First-principles data

Calculations on cerium(IV) germanate (space group I41/amd, tetragonal) with r2SCAN yield a net magnetization of 0.00 μB/atom. With r2SCAN, we obtain for UAlGe2 (space group P4/mmm, tetragonal) a net magnetization of 0.00 μB/atom. Calculations on SrPd3Zn2 (space group P6/mmm, hexagonal) with r2SCAN yield a net magnetization of 0.00 μB/atom. Calculations on Ba4UN4 (space group C2/m) with r2SCAN (remark: the magnetic order is undecided) yield a net magnetization of 0.04 μB/atom. Calculations on AlPSe2S2 (space group P222, orthorhombic) with r2SCAN+rVV10 yield a net magnetization of 0.00 μB/atom. Calculations on Ru3Si (space group Fm-3m) with r2SCAN yield a net magnetization of 0.78 μB/atom. Calculations on LaMgGa (space group P-62m, hexagonal) with r2SCAN+rVV10 yield a net magnetization of 0.00 μB/atom. With r2SCAN, we obtain for Sr2ZnSi (space group P21/m, monoclinic) a net magnetization of 0.00 μB/atom. Calculations on Mn6Rh6Ga3Ge (space group R-3m, rhombohedral) with r2SCAN (remark: the magnetic order is undecided) yield a net magnetization of 0.12 μB/atom. With r2SCAN, we obtain for LaCo2Ga9 (space group P6/mmm, hexagonal) a net magnetization of 0.00 μB/atom. With r2SCAN, we obtain for B27 iron monoboride a net magnetization of 0.00 μB/atom. Experiment gives it a net moment of 0.55 μB/atom (from magnetic isotherms, on a polycrystal). With r2SCAN, we obtain for RbSr2Nb3O10 (space group P4/mmm) a net magnetization of 0.00 μB/atom. With r2SCAN, we obtain for ZrMnPt6 (space group P4/mmm, tetragonal) a net magnetization of 0.62 μB/atom. With r2SCAN, we obtain for LaAc4Pt4 (space group C2/m) a net magnetization of 0.00 μB/atom. With r2SCAN, we obtain for HfTi2 (space group P6/mmm, hexagonal) a net magnetization of 0.00 μB/atom. Calculations on TaZn3 (space group Pm-3m, cubic) with r2SCAN yield a net magnetization of 0.00 μB/atom.